Calculated properties

* ilmenite-type LiNbO3 (space group R-3), -1.2% biaxial strain in the (0001) plane: GGA-PBEsol lowest q = 0 optical phonon frequency ν_opt (minus sign if imaginary) 169.7 cm-1
* In3AsSb2 (space group Imm2): GGA-PBE maximum first-shell In–neighbour separation r_max 2.873 Å
* Cu2 Ga1 In1 S4 (space group I-4, no. 82), -1% biaxial strain in the (001) plane: GGA-PBE average volume per atom 20.3 Å³/atom
* bismuth trioxide (space group P-4b2, no. 117): MACE-MPA-0 (machine-learned potential) ΔEf -1.17 eV per atom [experiment: Bi2O3 (P21/c): formation enthalpy -573.9 kJ/mol, or -1.19 eV/atom]
* Au4PbSnP4 (space group Amm2), -2.25% biaxial strain in the (001) plane: GGA-PBE lattice parameter along the a axis 11.06 Å, lattice parameter b 3.209 Å, c 11.66 Å, mass density 9.932 g/cm^3, average nearest-neighbor distance 2.394 Å, minimum distance from Pb to its nearest neighbors 2.932 Å
* Ge2 Mg1 O6 Zn1 (space group R3, no. 146), on the lattice of MgZnSn2O6: HSE calculated minimum direct band gap 3.481 eV
* Co2 Rh1 Ru1 (space group Cm, no. 8), -1% biaxial strain in the (010) plane: GGA-PBE average volume per atom 12.3 Å³/atom
* Ba2 Bi2 Zn1 (space group Ibam, no. 72), +3% biaxial strain in the (010) plane: GGA-PBE average volume per atom 40.4 Å³/atom [experiment: unstrained Ba2 Bi2 Zn1 (Ibam): volume 36.96 Å³/atom (200 K, diffraction)]
* MnP-type NiSi (space group Pnma): RPBE (remark: doubtful: it includes the strain energy of another functional's geometry) ΔEf -0.45 eV per atom [experiment: formation enthalpy -89.6 kJ/mol (298 K)]
* Ca1 Cl1 F1 (space group P4/nmm, no. 129), +1.5% biaxial strain in the (001) plane: GGA-PBE average volume per atom 17.8 Å³/atom [experiment: unstrained Ca1 Cl1 F1 (P4/nmm): volume 17.23 Å³/atom (diffraction)]
* YAgSTe (space group Pmm2), +1% biaxial strain in the (001) plane: PET-OMat-S+D3(BJ) (machine-learned potential) E(ε) − E(0) 1.232 meV/atom, direction-averaged in-plane stress σip (positive for tension) 0.794 GPa
* Al1 N2 W1 (space group P3m1, no. 156), +3% biaxial strain in the (0001) plane: GGA-PBEsol DOS within ~0.2 eV of EF 0.731 states/eV per atom, average band velocity magnitude at EF 2.289 10⁵ m/s
* Al3 As1 P2 (space group Pmm2, no. 25): GFN1-xTB (tight binding) lowest q = 0 optical phonon frequency ν_opt (minus sign if imaginary) 63.33 cm-1
* IrPdGe (space group P63/mmc): MACE-MPA-0 (machine-learned potential) (remark: without LO-TO splitting) maximum zone-center phonon frequency (no LO-TO splitting) 239 cm-1
* Al2 N7 Sc5 (space group R-3m, no. 166), +2% uniaxial strain along [0001]: GGA-PBE conduction-band effective mass 0.31 m0
* La1 O6 Rb1 Sn2 (space group P4/mmm, no. 123): MACE-MPA-0 (machine-learned potential) (remark: without LO-TO splitting) maximum zone-center phonon frequency (no LO-TO splitting) 679 cm-1
* Ag1 Au1 (space group Pm-3m, no. 221): SCAN (remark: doubtful: it includes the strain energy of another functional's geometry) ΔEf -0.03 eV per atom [experiment: Ag0.5Au0.5 (alloy, Fm-3m): formation enthalpy -0.95 kcal/mol (solid solution)]
* Ta2O5 (space group Cmmm), +2.25% biaxial strain in the (001) plane, other dimensions held: r²SCAN lowest q = 0 optical phonon frequency ν_opt (minus sign if imaginary) -90.66 cm-1, ε∞ (isotropic average) 4.925, polarization-averaged long-wavelength refractive index 2.219 [experiment: unstrained Ta2O5 (phase not stated): electronic permittivity 4.8, refractive index 2.28 (at 400 nm)]
* Cd3 Se1 Te2 (space group P3m1, no. 156): PBEsol+D3 ΔEf -0.33 eV per atom
* Cd1 S1 Se1 Sn1, 2D slab: AM05 (remark: doubtful) ionization energy 4.32 eV
* δ-hafnium(III) nitride, +0.5% biaxial strain in the (001) plane: GGA-PBEsol average volume per atom 11.4 Å³/atom [experiment: unstrained HfN (Fm-3m): volume 11.53 Å³/atom (diffraction)]
* Ba1 C1 Co2 N1 (space group Fmmm, no. 69): GGA-PBEsol DOS within ~0.2 eV of EF 0.547 states/eV per atom
* Ca1 Ge1 Hg1 Sb2 (space group P-6m2, no. 187), -1.6% biaxial strain in the (0001) plane: PET-OMAD-S (machine-learned potential) (remark: doubtful: it relaxed to a cell whose proportions differ from the given one's by over 8%) average volume per atom 29.3 Å³/atom
* Hf3ZrN4 (space group Pm-3m): SevenNet-l3i5 (machine-learned potential) ΔEf -1.77 eV per atom
* Mo3 Nb1 W1 (space group Fmm2, no. 42), +2% biaxial strain in the (001) plane: GGA-PBEsol DOS within ~0.2 eV of EF 0.519 states/eV per atom, direction-averaged in-plane stress σip (positive for tension) 7.762 GPa
* Sn2Si3 (space group Cm), +2% biaxial strain in the (001) plane: GGA-PBEsol calculated band-gap energy 0.00 eV
* Sc2InGaSe6 (space group R3): SevenNet-l3i5 (machine-learned potential) average volume per atom 25.1 Å³/atom
* Fe1 P1 Se3 (space group R-3, no. 148), at 1.5 GPa: DFT-LDA (remark: doubtful) DOS within ~0.2 eV of EF 0.609 states/eV per atom
* Ni1 O3 Zn2 (space group P-3m1, no. 164), -1% biaxial strain in the (0001) plane: DFT-LDA calculated band-gap energy 0.38 eV
* Al1 As1 Ga2 Sb2 (space group Imm2, no. 44), -3% biaxial strain in the (001) plane, other dimensions held: MS2 E(ε) − E(0) 24.03 meV/atom, direction-averaged in-plane stress σip (positive for tension) -5.160 GPa
* As3 B2 Ga1 (space group P3m1, no. 156): PBEsol+D3(BJ) average volume per atom 16.1 Å³/atom
* Ca1 Cr2 Ni2 O8 (space group P1, no. 1): r²SCAN largest local spin magnetic moment μ_spin 1.650 μ_B